Calculated properties

SrPtP (No. 198) / r²SCAN / formation energy: -1.26 eV/atom
PbThTe3 (No. 62) / r2SCAN+rVV10 / formation energy: -1.04 eV/atom
Ta3N5 (No. 12) / r²SCAN / formation energy: -1.19 eV/atom [expt.: Ta3N5 (Cmcm): formation enthalpy -849.8 kJ/mol (powder, high-temperature oxide melt drop solution calorimetry)]
Li4TiS4 (I-4) / r2SCAN+rVV10 / formation energy: -1.45 eV/atom
BaAg4S3 (No. 167) / r2SCAN+rVV10 / formation energy: -0.65 eV/atom
Mg3Zr (Fm-3m) / r²SCAN / formation energy: 0.11 eV/atom
ZrCuGe2 (No. 129) / r²SCAN / formation energy: -0.51 eV/atom
Rh7Si6Te8 (No. 14) / r2SCAN+rVV10 / formation energy: -0.50 eV/atom
Ni3B12S8 (R-3m) / r²SCAN / formation energy: -0.34 eV/atom
BaRh2B2 (I4/mmm) / r2SCAN+rVV10 / formation energy: -0.56 eV/atom
ScCo2SiC (No. 63) / r²SCAN / formation energy: -0.54 eV/atom
Sc5CO4 (I4/m) / r²SCAN / formation energy: -2.81 eV/atom
LaY (No. 194) / GGA-PBE / formation energy: -0.01 eV/atom
ScCoSb (No. 216) / r²SCAN / formation energy: -0.62 eV/atom
YBiO2Cl2 (No. 74) / r2SCAN+D4 / formation energy: -2.48 eV/atom
Tb2Ni2In (No. 65) / r²SCAN / formation energy: -0.56 eV/atom
Ba2Ni3N2 (No. 64) / r2SCAN+rVV10 / formation energy: -0.51 eV/atom
AuGaO2 (No. 166) / r2SCAN+rVV10 / formation energy: -1.38 eV/atom
BaIr (No. 194) / GGA-PBE / formation energy: -0.23 eV/atom
FeOCl (No. 59) / r2SCAN+U+rVV10 / formation energy: -1.42 eV/atom [expt.: formation enthalpy -414.2 kJ/mol (powder, 298 K, calorimetry)]
ordered Cs0.5Li1.5O (No. 164) / r²SCAN / formation energy: -1.59 eV/atom
BaSrCdF6 (No. 156) / r²SCAN / formation energy: -3.59 eV/atom
CdP2H6I2 (No. 36) / r2SCAN+rVV10 / formation energy: -0.22 eV/atom
AcPd2Ge2 (No. 139) / r²SCAN / formation energy: -0.85 eV/atom
Sr3MgAl8 (No. 123) / r²SCAN / formation energy: -0.23 eV/atom
Li4SnS4 (No. 121) / r2SCAN+rVV10 / formation energy: -1.10 eV/atom
CaNi4Zn2 (No. 136) / r²SCAN / formation energy: -0.16 eV/atom
FeCuSb (No. 129) / r²SCAN / formation energy: 0.04 eV/atom
LaGaAl (No. 187) / GGA-PBEsol / formation energy: -0.59 eV/atom
Cu4AuSc5O10 (No. 2) / HSE / formation energy: -2.49 eV/atom
TaON (No. 4) / r²SCAN / formation energy: -2.08 eV/atom
Na3BaLaO4 (No. 11) / r²SCAN / formation energy: -2.32 eV/atom